crystal & symmetry & case & experimental value & theory & remark & result \\
\hline
TaNbRu & Fmmm & - & - & DFT (LDA) & doubtful: it includes the strain energy of another functional's geometry & formation energy from the elements -0.05 eV/atom \\
1T-PtS$_2$ & - & - & - & DFT (LDA) & doubtful: it relaxed to a cell whose proportions differ from the given one's by over 8% & frequency of the lowest Γ-point optical mode (negative values denote imaginary frequencies) 297.1 cm⁻¹ \\
YScAu$_2$Ga$_2$ & P$\bar{3}$m1 & in the YScCu$_2$Ga$_2$ lattice & - & r²SCAN+SOC & - & N(E) within ~0.2 eV of E$_F$ 0.313 states/eV per atom \\
Y$_2$ZrRh$_3$ & P$\bar{3}$m1 & - & - & r²SCAN+SOC & - & volume per atom 19.2 Å³/atom \\
Na$_4$Be$_4$AsP$_3$ & I4mm & - & - & r²SCAN+D4 & - & low-frequency dielectric constant 12.0 \\
Mn$_2$Fe$_4$Al$_3$Sn$_3$ & Imm2 & - & - & mBEEF & - & magnetic moment per atom 1.09 μB per atom \\
zinc-blende BP & F-43m & -1.2% biaxial strain in the (111) plane & - & PBEsol+D3(BJ) & - & energy relative to the unstrained structure 5.361 meV/atom; average in-plane normal stress (+ tensile, − compressive) -5.938 GPa \\
LaNiPdAs$_2$ & I$\bar{4}$m2 & - & - & DFT-r2SCAN & - & volume per atom 18.5 Å³/atom \\
Zn3WN4 & I-42m & - & Zn3WN4 (Pmn21): band gap = 4.0 eV (powder, diffuse reflectance) & DFT-PBEsol & - & theoretical band gap 2.11 eV \\
CuNbO$_3$ & C2/m & (100)-plane biaxial strain: -3% & CuNbO3 (C2/m): a = 9.499, b = 8.439, c = 6.768 Å (powder X-ray diffraction, on the paper's own axes) & DFT-r2SCAN & - & a 9.656 Å; b 8.293 Å; cell length c 6.545 Å; mass density 5.189 g/cm^3; ⟨d$_{NN}$⟩ 1.836 Å; min. O–1NN distance 1.792 Å \\
Zr$_2$TiRh$_9$ & P$\bar{3}$m1 & - & - & r²SCAN+SOC & - & formation energy from the elements -0.71 eV/atom \\
ordered MgS$_{0.6}$Se$_{0.4}$ & Cm & - & - & BLYP & - & formation energy from the elements -1.58 eV/atom \\